monoclinic La3YSc2Se3S3 (space group Cm), on the lattice of La3YLu2Se3S3 by HSE06 → average DOS within approximately ±0.4 eV of the Fermi level 0.370 states/eV per atom
monoclinic Sn7Ge6PbSi2 (space group Pm) by optB88-vdW → average DOS within approximately ±0.4 eV of the Fermi level 0.113 states/eV per atom
cubic Mg4Au4GaHg3 (space group P-43m) by r²SCAN+rVV10 (remark: doubtful) → average DOS within approximately ±0.4 eV of the Fermi level 0.409 states/eV per atom
triclinic Hf2Pt2ZnHg (space group P-1) by LDA → average DOS within approximately ±0.4 eV of the Fermi level 0.432 states/eV per atom
cubic RbNbF3 (space group Pm-3m) by PBEsol (remark: doubtful: a missing or small moment may come from starting with too little spin, or none) → average DOS within approximately ±0.4 eV of the Fermi level 0.940 states/eV per atom
Lu6In3PN2 (space group C2/m) by HSE06 → average DOS within approximately ±0.4 eV of the Fermi level 0.312 states/eV per atom
tetragonal YSc2InN (space group P4/mmm) by r²SCAN+D3(BJ)-ATM → average DOS within approximately ±0.4 eV of the Fermi level 0.468 states/eV per atom
Ba4Ga3Si5 (space group P3m1) by MS-B86bl → average DOS within approximately ±0.4 eV of the Fermi level 0.401 states/eV per atom, BaSi2–BaGa2 mixing energy (P-3m1 endmembers as reference) -17.70 meV atom⁻¹
tetragonal Au6LiAgZn4 (space group I4/mmm) by AM05 → average DOS within approximately ±0.4 eV of the Fermi level 0.258 states/eV per atom
tetragonal YCoSi (space group P4/nmm) by PBEsol → average DOS within approximately ±0.4 eV of the Fermi level 0.861 states/eV per atom, degree of spin polarisation around E_F 3.78 %, largest atomic spin magnetic moment 0.047 Bohr magnetons
trigonal Sn4Ge7Si (space group P3m1), -2% biaxial strain in the (0001) plane by GAM → average DOS within approximately ±0.4 eV of the Fermi level 0.165 states/eV per atom
cubic strontium ferrate(IV) by r²SCAN+SOC → average DOS within approximately ±0.4 eV of the Fermi level 0.171 states/eV per atom, largest atomic spin magnetic moment 3.369 Bohr magnetons, max. abs. orbital moment on a single atom 0.014 Bohr magnetons [lab value: ordered moment 2.7 μB (cubic perovskite, for Fe, spiral order, near-stoichiometric oxygen)]
rock-salt titanium(IV) carbide (space group Fm-3m) by r²SCAN+rVV10 → average DOS within approximately ±0.4 eV of the Fermi level 0.138 states/eV per atom
orthorhombic HfTaPt4 (space group Cmmm) by LDA → average DOS within approximately ±0.4 eV of the Fermi level 0.402 states/eV per atom
cubic CuCd2 (space group Fm-3m) by r²SCAN-L → average DOS within approximately ±0.4 eV of the Fermi level 0.394 states/eV per atom
monoclinic Au4SnSiBi4 (space group Pm) by r2SCAN → average DOS within approximately ±0.4 eV of the Fermi level 0.372 states/eV per atom, highest Γ-point phonon frequency of the simulation cell 306.9 cm⁻¹, Au2SnBi2–Au2SiBi2 mixing energy (P21/m endmembers as reference) 10.45 meV atom⁻¹
tetragonal AlSnS2 (space group I4/mcm) by PBEsol → average DOS within approximately ±0.4 eV of the Fermi level 0.304 states/eV per atom
trigonal La2GdPb9 (space group P-3m1) by r2SCAN → average DOS within approximately ±0.4 eV of the Fermi level 0.634 states/eV per atom, degree of spin polarisation around E_F -3.01 %, highest Γ-point phonon frequency of the simulation cell 115.7 cm⁻¹, largest atomic spin magnetic moment 7.194 Bohr magnetons, GdPb3–LaPb3 mixing energy (Pm-3m endmembers as reference) -1.295 meV atom⁻¹
monoclinic ScGa (space group P21/m) by SG4 → average DOS within approximately ±0.4 eV of the Fermi level 0.822 states/eV per atom
tetragonal Zr8SnGe3 (space group I4mm) by PBEsol → average DOS within approximately ±0.4 eV of the Fermi level 0.723 states/eV per atom, Hill shear modulus 48.69 GPa, isotropic Young's modulus in the Voigt–Reuss–Hill (VRH) scheme 128.7 GPa, highest Γ-point phonon frequency of the simulation cell 255.8 cm⁻¹, Zr2Ge–Zr2Sn mixing energy (P4/nmm endmembers as reference) 17.10 meV atom⁻¹, Hill-averaged Poisson ratio 0.321
Ni3AgAu2In6 (space group R-3), +4.5% biaxial strain in the (0001) plane by PBEsol → average DOS within approximately ±0.4 eV of the Fermi level 0.488 states/eV per atom, energy relative to the unstrained structure 35.15 meV atom⁻¹, direction-averaged in-plane stress σ_ip (positive for tension) 5.956 GPa
tetragonal CrSnGe (space group I4mm) by vdW-DF3-opt1 → average DOS within approximately ±0.4 eV of the Fermi level 0.577 states/eV per atom, CrSn2–CrGe2 mixing energy (I4/mmm endmembers as reference) 6.663 meV atom⁻¹
trigonal HfZrTiN3 (space group P-3m1) by HSE06 → average DOS within approximately ±0.4 eV of the Fermi level 0.296 states/eV per atom
tetragonal SrCa3Ni4C4 (space group I-42m) by v2-sregTM → average DOS within approximately ±0.4 eV of the Fermi level 0.431 states/eV per atom
orthorhombic iron platinum (space group Fddd) by HSE06 → average DOS within approximately ±0.4 eV of the Fermi level 0.430 states/eV per atom, degree of spin polarisation around E_F -46.32 %, largest atomic spin magnetic moment 3.572 Bohr magnetons [lab value: FePt (P4/mmm): ordered moment 2.8 μB (for Fe)]
orthorhombic Sc2ZrPt3 (space group Immm) by r2SCAN → average DOS within approximately ±0.4 eV of the Fermi level 0.475 states/eV per atom
tetragonal TaNb2W3 (space group P4/mmm) by vdW-DF3-opt2 → average DOS within approximately ±0.4 eV of the Fermi level 0.727 states/eV per atom
Ta3S2 (space group I4/mmm) by LDA → average DOS within approximately ±0.4 eV of the Fermi level 0.542 states/eV per atom
monoclinic WAu5 (space group P2/m) by optB88-vdW → average DOS within approximately ±0.4 eV of the Fermi level 0.891 states/eV per atom
orthorhombic Zr2TiPd3Zn6 (space group Imm2) by r2SCAN → average DOS within approximately ±0.4 eV of the Fermi level 0.426 states/eV per atom, highest Γ-point phonon frequency of the simulation cell 266.3 cm⁻¹, TiPdZn2–ZrPdZn2 mixing energy (F-43m endmembers as reference) -0.808 meV atom⁻¹
orthorhombic Zr2TiCo6Sn3 (space group Immm) by PBEsol+SOC → average DOS within approximately ±0.4 eV of the Fermi level 0.509 states/eV per atom, largest atomic spin magnetic moment 1.063 Bohr magnetons, max. abs. orbital moment on a single atom 0.047 Bohr magnetons
monoclinic WTiSn2S8 (space group C2/m) by HSEsol → average DOS within approximately ±0.4 eV of the Fermi level 0.313 states/eV per atom